Calculated properties

- As1 Se3 Te1 (space group P21/m): r²SCAN+rVV10 bulk elastic modulus 31 GPa
- Cd1 Hg4 Se5 (space group I-4m2): r²SCAN+rVV10 bulk elastic modulus 52 GPa
- NaCoAs (space group P4/nmm): DFT-LDA bulk elastic modulus 54 GPa
- F1 O2 Sb1 (space group Cc): r²SCAN bulk elastic modulus 74 GPa
- Bi5Ga2O12 (space group C2/m): r²SCAN bulk elastic modulus 129 GPa
- half-Heusler titanium nickel tin (space group F-43m): r²SCAN+rVV10 bulk elastic modulus 141 GPa; vs measured: bulk modulus 124.9 GPa
- FeCo2Ni8 (space group C2/m): r²SCAN bulk elastic modulus 216 GPa
- Au2 Bi2 Ca3 (space group Cmmm): GGA-PBEsol bulk elastic modulus 50 GPa
- Sn3 Sr5 (space group I4/mcm): r²SCAN bulk elastic modulus 29 GPa
- Ti2CdC (space group P63/mmc): GGA-PBEsol bulk elastic modulus 127 GPa
- CuCd2AlTe4 (space group I-42m): r²SCAN+rVV10 bulk elastic modulus 50 GPa
- kyanite (Al2SiO5): r²SCAN+rVV10 bulk elastic modulus 195 GPa; vs measured: bulk modulus 193 GPa (single crystal, single-crystal X-ray diffraction to 4.56 GPa)
- Cd1 Cu4 Hf1 (space group F-43m): r²SCAN bulk elastic modulus 148 GPa
- Cd3BeTe4 (space group P-43m): r²SCAN+rVV10 bulk elastic modulus 46 GPa
- Al3 Sc7 (space group Immm): GGA-PBEsol bulk elastic modulus 70 GPa
- In2GaS4 (space group Fd-3m): r²SCAN bulk elastic modulus 69 GPa
- lanthanum arsenate (LaAsO4) (space group I41/amd): r²SCAN+rVV10 bulk elastic modulus 123 GPa
- Co1 Sn1 U1 (space group P-62m): r²SCAN bulk elastic modulus 108 GPa
- DyScS3 (space group Pnma): r²SCAN bulk elastic modulus 82 GPa
- manganese orthosilicate (Mn2SiO4) (space group R-3): r²SCAN bulk elastic modulus 114 GPa; vs measured: Mn2SiO4 (olivine, Pnma): bulk modulus 127.88 GPa (single crystal, 298 K, isothermal, Hill average of single-crystal constants, resonance)
- Li8CaZn4 (space group I4/mmm): r²SCAN bulk elastic modulus 29 GPa
- Hf6 N2 O1 (space group P-31m): r²SCAN bulk elastic modulus 194 GPa
- Hg1 Mg4 S5 (space group Cmc21): r²SCAN bulk elastic modulus 59 GPa
- Cu2 Se5 Sr2 Zr1 (space group C2/m): r²SCAN bulk elastic modulus 52 GPa
- Te2 Zr3 (space group I4/mmm): r²SCAN+D4 bulk elastic modulus 47 GPa
- Pu2AlSi2 (space group Immm): r²SCAN bulk elastic modulus 84 GPa
- FeIr2 (space group Immm): r²SCAN bulk elastic modulus 279 GPa
- Ge1 La4 Sb1 Te2 (space group P2/m): r²SCAN+rVV10 bulk elastic modulus 59 GPa
- Li3 Mg2 Sn3 (space group Immm): r²SCAN+rVV10 bulk elastic modulus 41 GPa
- Ca3 Na5 O10 Sb2 (space group P1): r²SCAN+U bulk elastic modulus 80 GPa
- Lu7 Ni2 Te2 (space group Imm2): r²SCAN+rVV10 bulk elastic modulus 72 GPa
- LiLa2OsO6 (space group P21/c): r²SCAN bulk elastic modulus 106 GPa